First-principles data

Compound; Symmetry; System; lab value; Method; Result
Ti3ZnO; Pm-3m; -; -; r2SCAN+rVV10; "largest atomic moment 0.37 μB; magnetisation 0.00 T; size of the spin polarisation at Fermi level 0.00 %; lead of parallel spins over the best other order -9 meV per magnetic atom"
Ag2SnTe2Se; Cmc21, no. 36; -; -; HSE06; "complexity factor of the holes in HSE06 1.0; hole mass in HSE06, in the lightest direction 0.37 mₑ; hole mass in HSE06, in the heaviest direction 3.90 mₑ; least vertical distance from the holes' band to the next, near its edge, in HSE06 0.08 eV; assured complexity factor of the holes in HSE06 1.0; assured density-of-states mass of the holes in HSE06 0.68 mₑ"
C15 ScIr2; -; -; -; r2SCAN; "elongation of the equilibrium shape 1; flatness of the equilibrium shape 1; mean surface energy of the equilibrium shape 2.216 J/m²; formation energy of a 5 nm particle -0.531 eV per atom; sphericity of the equilibrium shape 0.99"
Ba3PbN; P63/mmc, no. 194; -; -; HSE06; calculated band gap 0.00 eV
CuZn15Sn16Sb32; P-4, no. 81; -; -; HSEsol; magnetic moment 0.00 μB/atom
Mg8Sc15AlO32; R-3m; compare: mixture; -; PBEsol against the same mixture relaxed again; energy in PBEsol above the mixture of its competing phases 48 meV per atom
CeSiO; R-3m, no. 166; (10-14) facet; -; r2SCAN; surface energy 0.75 J/m2
RbBi4Se7; C2/m; -; -; r2SCAN+rVV10; formation energy -0.57 eV/atom
CaCuO2; P4/mmm; -; ordered moment 0.51 μB (for Cu); r2SCANh; "largest atomic moment 0.59 μB; magnetisation 0.00 T"
Hf2TiC2; Fddd, no. 70; -; -; r2SCAN+rVV10; bulk modulus 180 GPa
pyroxene-type BiGaO3; -; (012) facet; -; r2SCAN; surface energy 0.65 J/m2
Mg4ZrTi5O16; Cm, no. 8; -; -; r2SCANh; volume 11.1 Å³/atom
PbBi2Te4; R-3m; -; formation enthalpy -168.5 kJ/mol (298 K); HSE06+D3; formation energy -0.31 eV/atom
OsAl31; Pm-3m, no. 221; -; -; r2SCAN; magnetic moment 0.00 μB/atom
Mg2Cd2TeSe3; C2, no. 5; -; -; NEVPT2; "energy of Co²⁺'s ⁴T1(F) band 0.673 eV; energy of Co²⁺'s ⁴T1(P) band 2.27 eV"
Sr16Cr7TiSb8O48; I4/m, no. 87; -; -; r2SCAN+U; volume 12.3 Å³/atom
PdAsSe; P213; -; volume 18.87 Å³/atom (diffraction); r2SCAN; volume 19.3 Å³/atom
Cs2Mo9Te10; R-3, no. 148; -; -; r2SCAN; formation energy -0.53 eV/atom
LuBiTe3; R3m, no. 160; (01-18) facet; -; r2SCAN+rVV10; surface energy 0.49 J/m2
CaMg7Cd16Se16S8; Pm; -; -; HSEsol; formation energy -1.00 eV/atom
Ti2TaSn; Fm-3m, no. 225; -; -; r2SCAN; "largest atomic moment 0.65 μB; magnetisation 0.00 T; size of the spin polarisation at Fermi level 0.00 %; lead of parallel spins over the best other order -8 meV per magnetic atom"
Lu2IrIn; P4/mmm, no. 123; (110) facet; -; r2SCAN; work function 3.76 eV
CdZn4Te5; P3m1; -; -; G0W0 with spin-orbit coupling; calculated band gap 1.85 eV
Cr3Rh7; C2/m, no. 12; -; -; r2SCAN; "shear modulus 126 GPa; Young's modulus 318 GPa"